DFT results

Formula & Space group & System & measured & Theory & Remark & Result \\
\hline
Ni (nickel) & - & - & volume 10.94 Å³/atom (293 K, diffraction) & rSCAN & - & V/N 10.5 A^3/atom \\
Fe$_5$Ni$_3$ & #65 & - & - & SevenNet-0 (machine-learned potential) & without LO-TO splitting & top zone-centre optical mode 306 1/cm \\
RuCoSi$_2$ & #4 & +3.6% shear deformation between [010] and [100] & - & PBE & - & electronic DOS in a window of about ±0.2 eV centered on the Fermi energy 0.584 states/eV per atom; spin polarisation in the vicinity of the Fermi level -11.32 %; maximum local spin moment 0.552 μB \\
InGaAlP$_3$ & #8 & - & - & LDA & - & theoretical band gap 1.41 eV \\
MoS$_2$ (molybdenum disulfide) & - & two-dimensional crystal, ε$_{yy}$ = +1.5%, other strain components zero, y in-plane and ⊥ shortest lattice vector & - & PBE & - & theoretical direct gap E$_g$,dir 1.606 eV \\
YGa$_5$N$_6$ & #164 & at the lattice parameters of YSc$_5$N$_6$ & - & HSE06 & - & theoretical band gap 0.95 eV \\
cubic perovskite strontium stannate & - & -2% uniaxial strain parallel to [111] & - & rigid-ion Morse (force field) & - & strain energy E$_s$ 3.823 meV per atom; uniaxial stress σ (positive in tension) -4.547 GPa \\
PbSi2N4 & Pm & at 10 GPa & - & PET-OMat-S (machine-learned potential) & - & V/N 11.7 A^3/atom \\
SrCrIn$_4$ & #63 & - & - & PBE & - & net magnetization 0.64 Bohr magnetons per atom \\
Fe$_2$CoPd$_2$Ni$_3$ & #25 & - & - & EAM (force field) & - & bulk modulus 153 GPa \\
PbSnO$_2$ & #99 & - & - & LDA & - & theoretical direct gap E$_g$,dir 1.828 eV \\
Hf$_5$CP$_4$ & #166 & - & - & MACE-MPA-0 (machine-learned potential) & - & G$_{VRH}$ 82.05 GPa; Hill-averaged Young's modulus 205.8 GPa; single-crystal elastic constant C11 260.1 GPa; single-crystal elastic constant C12 77.10 GPa; single-crystal elastic constant C13 99.70 GPa; single-crystal elastic constant C33 190.4 GPa \\